MgPd2Cd2 intermetallic [I4/mmm, No. 139] by r²SCAN -> net magnetic moment 0.00 μB per atom
ZrSn2 intermetallic [Fddd, No. 70] by anisotropic Eliashberg theory in PBEsol -> superconducting temperature by anisotropic Eliashberg theory 0.0 K
Au2Ga2Sb [I4/mmm] by GGA-PBEsol -> formation energy -0.10 eV per atom
BaAu2GeS4 [I222] by r²SCAN+rVV10, averaged at 300 K -> mean hole mass 0.51 mₑ
lutetium magnesium cobalt boride (LuMgCo2B8) [Amm2, No. 38] by PBEsol, at 300 K with vibrations -> volume at 300 K with vibrations by PBEsol 8.74 Å³ per atom
BaSrPt intermetallic [F-43m, No. 216] by r²SCAN -> width of the clear window above the lowest plasmon 0.00 eV, width of the hyperbolic range of photon energy 0.00 eV, chroma C* 58, lightness L* 80, redness a* -2, yellowness b* 58
Hf4ON4 [I4/m] by r²SCAN -> density 11.74 g/cm³, energy above competing phases 76 meV/atom, cohesive energy 7.42 eV/atom, states at Fermi level 0.20 per eV per atom
lithium iodide (LiI3) [C2, No. 5] by r²SCAN+D4 -> mean electron effective mass 0.21 electron masses
thorium hafnium zirconium nitride (ThHfZr2N4) [R3m, No. 160] by r²SCAN+rVV10, from the optical spectrum -> plasma energy of the free electrons 5.59 eV
sodium beryllium arsenide (NaBe2As2) [I4/mmm, No. 139] by r²SCAN+rVV10 -> width of the clear window above the lowest plasmon 1.35 eV, width of the hyperbolic range of photon energy 2.18 eV, chroma C* 65, lightness L* 82, redness a* -9, yellowness b* 64
Sr2YVO6 [P21/c] by r²SCAN -> net magnetic moment 0.00 μB per atom
Sr4Ga3Al3O12Te [P-43n, No. 218] by r²SCAN -> net magnetic moment 0.00 μB per atom
La4O5S [P-3m1, No. 164], temperature: 300 by Boltzmann equation in r²SCAN -> mean lattice thermal conductivity at 300 K by the Boltzmann equation in r2SCAN 2.96 W/(m K)
thallium iron selenide (TlFeSe2) [I-4m2, No. 119] by r²SCAN -> volume 25.7 Å³ per atom [measured: TlFeSe2 (C2/m): volume = 25.75 Å³/atom (diffraction)]
La3Th intermetallic [P6_3/mmc, No. 194] by r²SCAN+rVV10 -> density 7.72 g/cm³, cohesive energy 4.68 eV/atom, states at Fermi level 1.766 per eV per atom
silver mercury gallium telluride (AgHgGaTe3) [Cc, No. 9] by HSE06+D3 -> formation energy -0.26 eV per atom